Calculations on 9R-BaRuO3 (-2.4% axial strain in the [11-20] direction) with r2SCAN+SOC yield an atomic volume of 14 Å³ per atom. Measurements on unstrained BaRuO3 (R-3m) find a volume of 13.78 Å³/atom (diffraction).

With r2SCAN+D3(BJ)-ATM, we obtain for Ba2SrSO6 (space group Fm-3m) an enthalpy of formation of -2.4 eV/atom.

With HSE06, we obtain for GaAl2N3 (space group No. 164) (uniaxially strained by +2% along [11-20], zero transverse strain) a calculated smallest valence-to-conduction band gap at the same k-point of 5.346 eV. Experimentally, GaAl2N3 (alloy, P63mc) has a band gap of 4.87 eV (film, optical transmittance and reflectance).

With BEEF-vdW, we obtain for InBi (space group No. 129) an atomic volume of 32 Å³ per atom. In experiments on it, the volume is 29.88 Å³/atom (diffraction).

With rVV10, we obtain for Si3H12GaN (space group No. 160) an enthalpy of formation of -0.1 eV/atom.

With HSE06, we obtain for HfZr2NbN4 (space group P3m1) an electronic DOS in a window of about ±0.2 eV centered on the Fermi energy of 0.313 states/eV per atom.

With PBEsol, we obtain for YScCSe (space group No. 164) a single-crystal elastic constant C33 of 231.0 GPa, a single-crystal elastic constant C44 of 83.21 GPa, a VRH Poisson's ratio of 0.223, a speed of sound (longitudinal, polycrystalline) of 6.405 km s⁻¹, a shear sound speed (polycrystalline) of 3.826 km s⁻¹ and a Debye temperature Θ_D from the average sound velocity of 483.4 K.

With PET-OMat-S (machine-learned potential), we obtain for In4P2AsSb (space group P3m1) (remark: without LO-TO splitting) a top zone-centre optical mode of 294 cm-1.

Calculations on Hg2ZnSeTe2 (space group No. 44) (at a pressure of 4.5 GPa) with PET-OMat-S (machine-learned potential) (remark: without LO-TO splitting) yield a top zone-centre optical mode of 198 cm-1.

With SevenNet-0+D3(BJ) (machine-learned potential), we obtain for RbTaO3 (space group No. 65) (remark: without LO-TO splitting) a top zone-centre optical mode of 753 cm-1.

With optB86b-vdW, we obtain for Mo2CuNi (space group No. 25) an electronic DOS in a window of about ±0.2 eV centered on the Fermi energy of 0.827 states/eV per atom and a Fermi-surface average of v_F of 3.048 10⁵ m/s.

With PBEsol, we obtain for MgHfCu4Zn2 (space group No. 123) a calculated E_g of 0.0 eV.

Calculations on BaTiAs2 (space group No. 194) (+2.4% biaxial strain parallel to (0001)) with SevenNet-0 (machine-learned potential) yield an atomic volume of 26 Å³ per atom.

With SevenNet-0 (machine-learned potential), we obtain for ScMoSnN (space group No. 187) a single-crystal elastic constant C44 of 48.06 GPa, a VRH Poisson's ratio of 0.375, a speed of sound (longitudinal, polycrystalline) of 5.759 km s⁻¹, a shear sound speed (polycrystalline) of 2.573 km s⁻¹ and a Debye temperature Θ_D from the average sound velocity of 347.1 K.

With PBEsol, we obtain for ScInPbBr6 (space group No. 149) a B_0 of 16 GPa.

Calculations on Ba5CaSr3Mg3 (space group Cmm2) with r2SCAN yield a mean Ca–neighbor distance (13 nearest neighbors) of 4.089 Å.